## orthorhombic BaH₂, (100) surface, 13.3-Å-thick slab
HSE06@PBE results
electron affinity: 1.62 eV

## CdSb [Pbca], (010) surface, 8.3 Å film
TPSS results
electron affinity: 3.73 eV

## Sn₃GeS₄Se₄ [P3m1], nanosheet, N = 2 layers
LDA results
remark: doubtful
electron affinity: 6.11 eV

## β-MgCl2 [P-3m1], sheet, 2 layers
LDA results
electron affinity: 2.76 eV

## SiO₂, slab cut parallel to the (110) plane, ~9 Å thick
GGA-PBEsol results
electron affinity: 4.30 eV

## NaNCO [R3m], (11-20) surface, 8.6-Å-thick slab
GGA-PBE results
electron affinity: 1.42 eV

## monoclinic ZrO2 [P21/c], (001) surface, 8.0 Å film
HSE results
remark: doubtful: a label or description may not fit the structure that was computed
electron affinity: 2.69 eV
lab value: ZrO2 (phase not stated): electron affinity 2.07 eV

## Na₄H₃F [P4/mmm], (110) surface, 11.8-Å-thick slab
GGA-PBEsol results
electron affinity: 0.83 eV

## InGaAl₂P₄ [Cm], (010) surface, 5.9-Å-thick slab
LAK results
electron affinity: 4.86 eV

## CsRbFCl [P4mm], (110) surface, 12.6-Å-thick slab
BLYP results
electron affinity: 1.01 eV

## BN, slab cut parallel to the (110) plane, thickness of about 9 Å, with substitution of the outermost B by Al
GGA-PBE results
electron affinity: 2.62 eV

## InAl₄Sb₅ [Imm2], (100) surface, 8.9-Å-thick slab
GGA-PBE results
electron affinity: 3.99 eV

## SnGeO₄ [Cmmm], (100) surface, 9.7-Å-thick slab
GGA-PBE results
electron affinity: 7.48 eV

## CaF2 [Fm-3m], (311) surface, 9.7 Å film
GGA-PBEsol results
electron affinity: 1.40 eV

## Sr₂MgB₂O₆ [C2/m], (100) surface, 7.9-Å-thick slab
GGA-PBEsol results
electron affinity: 1.06 eV

## Sb₂Te₃, nanosheet
HSE results
electron affinity: 4.34 eV

## Ga₂Al₂P₃As [Cm], (010) surface, 5.9-Å-thick slab
GGA-PBE results
electron affinity: 4.98 eV

## Ga₂SeS, nanosheet
HSE results
remark: doubtful
electron affinity: 3.50 eV

## GeO₂, slab cut parallel to the (001) plane, thickness of about 11 Å, with substitution of the outermost O by Se
GGA-PBE results
electron affinity: 5.09 eV

## Pb₄TeSe₃, nanosheet
GGA-PBEsol results
remark: doubtful
electron affinity: 3.49 eV

## CdCl2-type CdBr2 [R-3m], sheet, 3 layers
PBE+D3(BJ) results
electron affinity: 4.21 eV

## MoSSe [P6₃mc], nanosheet, N = 2 layers
PBE+D3(BJ) results
remark: doubtful
electron affinity: 3.60 eV

## wurtzite CdS, (10-10) surface, 3.6-Å-thick slab
HSE06@PBE results
electron affinity: 3.44 eV
lab value: CdS (P63mc): electron affinity 4.5 eV

## B1 LiCl, (001) surface, 12.8-Å-thick slab
LDA results
electron affinity: 1.58 eV

## alpha-NaS, (10-10) surface, 17.7-Å-thick slab
revTPSS results
electron affinity: 3.24 eV

## α-SnSe [Pnma], sheet, 3 layers
LDA results
remark: doubtful: the k-points may have missed a band edge, or a crossing of bands
electron affinity: 3.93 eV
lab value: SnSe (orthorhombic (GeS-type, Pnma)): electron affinity 4.03 eV ((100) face, photoemission plus optical absorption)

## GaBSb₂ [P3m1], (11-20) surface, 7.9-Å-thick slab
GGA-PBEsol results
electron affinity: 4.26 eV

## CdSiAs2 [R3m], (11-20) surface, 4.1 Å film
GGA-PBEsol results
electron affinity: 4.35 eV
lab value: CdSiAs2 (chalcopyrite, I-42d): electron affinity 3.85 eV

## Mo2S3Se [Cm], sheet, 2 layers
rev-vdW-DF2 results
remark: doubtful
electron affinity: 4.94 eV

## AlBNP [P3m1], (11-20) surface, 9.5-Å-thick slab
HSE06@PBE results
electron affinity: 3.11 eV

## W2MoS6, neutral Mo-on-W antisite (site 1 of 2) in a sheet, 27-atom cell
HSE06@PBE results
electron affinity: 3.53 eV

## MgCdCl₄, neutral V(Cl) center (next to 1 Cd and 2 Mg) in a sheet, 24-atom supercell
GGA-PBEsol results
remark: doubtful
electron affinity: 4.62 eV